| Crystal | Space group | Case | Theory | Remark | Result | lab value |
|---|---|---|---|---|---|---|
| monoclinic AgScSrTe3 | C2/m, #12 | - | HSE06 | doubtful: it includes the strain energy of another functional's geometry | formation energy -1.27 eV atom⁻¹ | - |
| PdCuPSeS | Cmc21 | - | SevenNet-0 (machine-learned potential) | doubtful: it relaxed to a cell whose proportions differ from the given one's by over 8% | formation energy -0.32 eV atom⁻¹ | - |
| lanthanum zirconium oxide pyrochlore | - | (111)-plane biaxial strain: +2.4% | r2SCAN+SOC | - | electron effective mass m* 1.07 m_0 | - |
| tetragonal GaAl2Ru12 | I4/m, #87 | - | TM | - | density of electronic states g(E) within roughly 0.4 eV on either side of the Fermi level 1.176 states/eV per atom | - |
| orthorhombic Fe7CoB4 | Amm2, #38 | - | PBEsol | - | density of electronic states g(E) within roughly 0.4 eV on either side of the Fermi level 0.871 states/eV per atom; spin polarization ratio near the Fermi energy -9.75 %; maximum local spin moment 1.839 μB | - |
| GaBP2 | P3m1 | -0.8% biaxial strain in the (11-20) plane | M08-HX | - | calculated bandgap energy 2.82 eV | - |
| tetragonal vanadyl molybdate (VMoO5) | P4/n, #85 | - | mBEEF | doubtful | volume 14.4 Å³/atom | volume 13.30 Å³/atom (diffraction) |
| tetragonal Cu2SrO2 | I41/amd, #141 | (100)-plane biaxial strain: -2% | HLE16 | - | electron effective mass m* 0.82 m_0 | - |
| tetragonal tin monotelluride (SnTe) | I41md, #109 | - | SCAN+rVV10 | - | density of electronic states g(E) within roughly 0.2 eV on either side of the Fermi level 0.466 states/eV per atom; average band velocity magnitude at EF 4.145 10⁵ m/s | - |
| tetragonal Mn4Nb2GeSi | P4/mmm, #123 | - | PET-OMat-S (machine-learned potential) | - | shear modulus (VRH average) 83.11 GPa; Young's modulus (Voigt–Reuss–Hill average) 221.2 GPa; elastic stiffness constant C11 312.3 GPa; elastic stiffness constant C12 156.8 GPa; elastic stiffness constant C13 157.8 GPa; elastic stiffness constant C33 406.9 GPa | - |
| tetragonal InAl2Ru12 | I4/m, #87 | - | r²SCAN | - | volume 14.1 Å³/atom | - |
| tetragonal Ga4InPSb4 | I-4, #82 | in the InAl4PSb4 lattice | evGW0@r2SCAN | - | calculated direct gap Eg,dir 0.961 eV | - |